DFT results

rhombohedral EuNi₃Al₉ intermetallic (R32) was studied in PBE+U, where its ΔH_f equals -0.4 eV atom⁻¹.
monoclinic manganese zinc aluminum telluride (MnZnAl₄Te₈) (C2) was studied in PBEsol, where its ΔH_f equals -0.3 eV atom⁻¹.
Within PBEsol, tetragonal calcium manganese copper oxide (Ca₂MnCuO₆) (P4/mmm) is found to have a ΔH_f of -1.9 eV atom⁻¹.
rhombohedral aluminum indium gallium oxide (AlInGa₂O₆) (R3) was studied in r2SCAN (remark: doubtful: it includes the strain energy of another functional's geometry), where its ΔH_f equals -2.3 eV atom⁻¹.
Within MACE-MPA-0 (machine-learned potential), rhombohedral chromium molybdenum nitride (CrMoN₂) (R-3m) (remark: not the ground state; doubtful: it relaxed to a cell whose proportions differ from the given one's by over 8%) is found to have a ΔH_f of -0.3 eV atom⁻¹.
trigonal scandium lutetium oxide (ScLuO₃) (P-3m1) was studied in PBE, where its ΔH_f equals -3.5 eV atom⁻¹.
Within LDA, cubic scandium aluminum silicide (Sc₃AlSi) (Pm-3m) is found to have a ΔH_f of -0.1 eV atom⁻¹.
hexagonal magnesium cobalt germanide (MgCo₆Ge₆) (P6/mmm) was studied in SCAN (remark: doubtful: it includes the strain energy of another functional's geometry), where its ΔH_f equals -0.2 eV atom⁻¹.
Experimentally, CdS (F-43m) has a formation enthalpy of -148 kJ/mol (give or take 0.022, at 298 K, by oxide melt solution calorimetry). zinc-blende cadmium sulfide (F-43m) was studied in r2SCAN, where its ΔH_f equals -0.8 eV atom⁻¹.
Within PBEsol, orthorhombic Fe₂Co₃Ni₃ intermetallic (Pmmm) is found to have a ΔH_f of 0.0 eV atom⁻¹.
Within PBE, IrIn6Sn2O8 (Fm-3m) is found to have a ΔH_f of -1.2 eV atom⁻¹.
trigonal Cd₃ZnSe₂Te₂ (P3m1) was studied in PBE+D3(BJ) (remark: doubtful: it includes the strain energy of another functional's geometry), where its ΔH_f equals -0.4 eV atom⁻¹.